Computed values

## Al [R-3m]
GGA-PBEsol results
V/N: 16 Å³/atom
observed: Al (Fm-3m): volume 16.60 Å³/atom (diffraction)

## VRu2Si [P42/mmc, tetragonal]
GGA-PBEsol results
V/N: 13 Å³/atom

## ordered BaY2Se1.5S1.5 [C2/m, monoclinic]
GGA-PBEsol results
V/N: 25 Å³/atom

## Sc2SbBi [Pbcm, orthorhombic]
r2SCAN meta-GGA results
V/N: 27 Å³/atom

## La4OsRhFe2Si8 [Cm, monoclinic]
GGA-PBEsol results
V/N: 18 Å³/atom

## In2ZrBr6 [R-3, rhombohedral]
optB88-vdW results
V/N: 32 Å³/atom

## Pd10ZnAg [C2/m, monoclinic]
r²SCAN+SOC results
V/N: 15 Å³/atom

## PtAu3 [P-6m2, hexagonal]
r2SCAN meta-GGA results
V/N: 17 Å³/atom

## Ta2W5 [R-3m, rhombohedral]
r2SCAN meta-GGA results
V/N: 16 Å³/atom

## Bi2Sb4O8BrCl [I4/mmm]
GGA-PBEsol results
V/N: 16 Å³/atom

## La2Y2Zn3Ga [R3m, rhombohedral]
r2SCAN meta-GGA results
V/N: 25 Å³/atom

## La2AgAu [Pmn21, orthorhombic]
GGA-PBEsol results
V/N: 27 Å³/atom

## TiSn2S6 [P-31m]
DFT-LDA results
V/N: 20 Å³/atom

## Ba4BiI5 [Immm, orthorhombic]
MACE-MPA-0 (machine-learned potential) results
V/N: 51 Å³/atom

## Zr6IrSb2 [P-62m]
r2SCAN meta-GGA results
V/N: 22 Å³/atom

## ordered K0.5Li0.5NbO3 [R3, rhombohedral]
GGA-PBEsol results
V/N: 15 Å³/atom